MoReSe4 (molybdenum rhenium selenide) [Cm, monoclinic] by MACE-MPA-0 (machine-learned potential) (remark: doubtful: it includes the strain energy of another functional's geometry) → formation energy -0.43 eV per atom
elemental silicon (Si) [Ia-3, cubic] by DFT-PBE → shear modulus (Hill average) 62.12 GPa, Young's modulus (Hill average) 149.1 GPa, energy relative to the C2/m structure 89.24 meV/atom, Poisson's ratio (Hill average) 0.200, Vickers hardness (empirical estimate) 9.381 GPa, longitudinal speed of sound in a polycrystal 8.118 km/s; vs experiment: Si (Fd-3m): shear modulus 66.6 GPa (isotropic aggregate from single-crystal elastic data), Young's modulus 179 GPa, Vickers hardness 11.7 GPa (175 g load); Si (cubic, Fd-3m): longitudinal speed of sound 9 km/s; Si (diamond, Fd-3m): Poisson's ratio 0.27 (single crystal, 300 K)
Ge5C7 [Cm, monoclinic], -2.25% (010) biaxial strain by PET-OMAD-S (machine-learned potential) → energy relative to the unstrained cell 8.429 meV/atom, mean in-plane stress, positive in tension -5.158 GPa
NaLi2F3 (sodium lithium fluoride) [P-3m1, trigonal] by PW91 (remark: doubtful: it includes the strain energy of another functional's geometry) → energy relative to the P2/m order -19.13 meV/atom
InGaPSb [R3m], +3% uniaxial strain along [11-20], other dimensions held by DFT-PBE → density of states within about 0.2 eV of the Fermi level 0.154 states/eV per atom, mean Fermi velocity 3.390 10⁵ m/s, energy relative to the unstrained cell 5.411 meV/atom, uniaxial stress, positive in tension 1.992 GPa
Al2AsSb [R3m, rhombohedral], uniaxially strained by +2% along [11-20] by DFT-PBEsol → calculated band gap 0.20 eV
HgZnSeTe [P3m1, trigonal], +1.5% (11-20) biaxial strain by PET-OMat-S (machine-learned potential) → lowest optical phonon at the zone centre (negative if imaginary) 29.13 cm⁻¹
Co-Ni-Al compound Co2NiAl [Fm-3m, cubic], pressure: 6 GPa by SevenNet-l3i5 (machine-learned potential) (remark: without LO-TO splitting) → highest zone-center phonon 348 cm⁻¹
Cu6V2O7 [P21/c] by PBE+U → formation energy -1.25 eV per atom
Ta-Ti-Al compound TaTi2Al6 [C222, orthorhombic] by WC → density of states within about 0.2 eV of the Fermi level 1.087 states/eV per atom
Al5P4As [Imm2, orthorhombic] by GFN1-xTB (tight binding) (remark: without LO-TO splitting) → highest zone-center phonon 410 cm⁻¹
Li-Cd-Pd compound Li2CdPd [Fm-3m, cubic] by DFT-PBEsol → lowest optical phonon at the zone centre (negative if imaginary) 96.24 cm⁻¹
manganese thiophosphate (MnPS3) [C2/m, monoclinic], uniaxially strained by +0.75% along [010] by r2SCAN+rVV10 → longest distance from S to its first shell of neighbours 2.027 Å, mean transverse strain -0.152 %
hexagonal CdH2O2 by DFT (LDA) → hole mass (harmonic mean over directions) 1.037 m_e
InBiS2 [P3m1], at 1.5 GPa by rev-vdW-DF2 → calculated smallest direct gap 1.379 eV
AlSb [F-43m] by PBE+D3 (remark: without LO-TO splitting) → highest zone-center phonon 310 cm⁻¹; vs experiment: highest zone-centre phonon 319 cm⁻¹ (infrared reststrahlen reflectivity)
wurtzite ZnSe [P63mc] by r2SCAN+D3(BJ) (remark: doubtful: it includes the strain energy of another functional's geometry) → formation energy -0.81 eV per atom; vs experiment: ZnSe (F-43m): formation enthalpy -170 kJ/mol (give or take 0.022, at room temperature, by oxide-melt solution calorimetry)
Hf5Nb3N8 (hafnium niobium nitride) [P2/m, monoclinic] by PET-OMAD-S (machine-learned potential) (remark: without LO-TO splitting) → highest zone-center phonon 593 cm⁻¹
chalcopyrite silver aluminum diselenide by HSE06@PBE → calculated band gap 2.26 eV; vs experiment: band gap 2.55 eV (chalcopyrite)
Sb2SeTe2, nanosheet, +3.6% in-plane biaxial strain by DFT-PBEsol (remark: without LO-TO splitting) → highest zone-center phonon 170 cm⁻¹
WSSe [P-6m2] by DFT-r2SCAN (remark: doubtful: it includes the strain energy of another functional's geometry) → formation energy -0.72 eV per atom
EuAl2Si2 (europium aluminum silicide) [P-3m1, trigonal], uniaxially strained by +1% along [0001] by PET-OMat-S (machine-learned potential) → volume 21.6 Å³ per atom; vs experiment: unstrained EuAl2Si2 (P-3m1): volume 21.98 Å³/atom (293 K, diffraction)
CdZn5O6 [P3m1], at 16 GPa by DFT-PBE → volume 11.8 Å³ per atom
GeSnSe3Te [P3m1] by DFT (LDA) → density of states within about 0.2 eV of the Fermi level 0.377 states/eV per atom
Y2Sc3N5 (yttrium scandium nitride) [I4/mmm, tetragonal] by DFT-r2SCAN → lowest optical phonon at the zone centre (negative if imaginary) 126.6 cm⁻¹
GaSc5N6 (gallium scandium nitride) [Amm2, orthorhombic], (001) biaxial strain, ε∥ = -1.5%, ε⊥ = 0 by DFT-PBEsol → electron effective mass 0.45 electron masses
Al6As5Sb [Cm, monoclinic] by DFT-PBEsol → electron effective mass 0.14 electron masses
rock salt tungsten monocarbide, at the lattice parameters of TaC by DFT-PBEsol → bulk modulus 294 GPa; vs experiment: unstrained WC (P-6m2): bulk modulus 421 GPa
CoNiO2 (cobalt nickel oxide) [R-3m, rhombohedral], +2.4% (11-20) biaxial strain by DFT-PBE → lattice constant a 2.946 Å, lattice constant c 15.51 Å, density 6.565 g/cm³, mean distance to the nearest neighbour 2.100 Å, shortest distance from Co to its first shell of neighbours 2.109 Å, longest distance from Co to its first shell of neighbours 2.188 Å
CoZnCr4O8 [F-43m] by rigid-ion Morse (force field) → longitudinal speed of sound in a polycrystal 7.467 km/s, transverse speed of sound in a polycrystal 3.837 km/s, elastic Debye temperature 584.5 K
TiMo2ReTe8 (titanium molybdenum rhenium telluride) [P-6m2, hexagonal] by rev-vdW-DF2 → lattice constant a 3.606 Å, lattice constant c 27.56 Å, density 7.740 g/cm³, mean distance to the nearest neighbour 2.736 Å
TiHfCN [P4/mmm], +1% biaxial strain in the (001) plane by DFT-PBEsol → lattice constant a 3.138 Å, lattice constant c 4.438 Å, density 9.592 g/cm³, mean distance to the nearest neighbour 2.219 Å, shortest distance from C to its first shell of neighbours 2.219 Å, longest distance from C to its first shell of neighbours 2.219 Å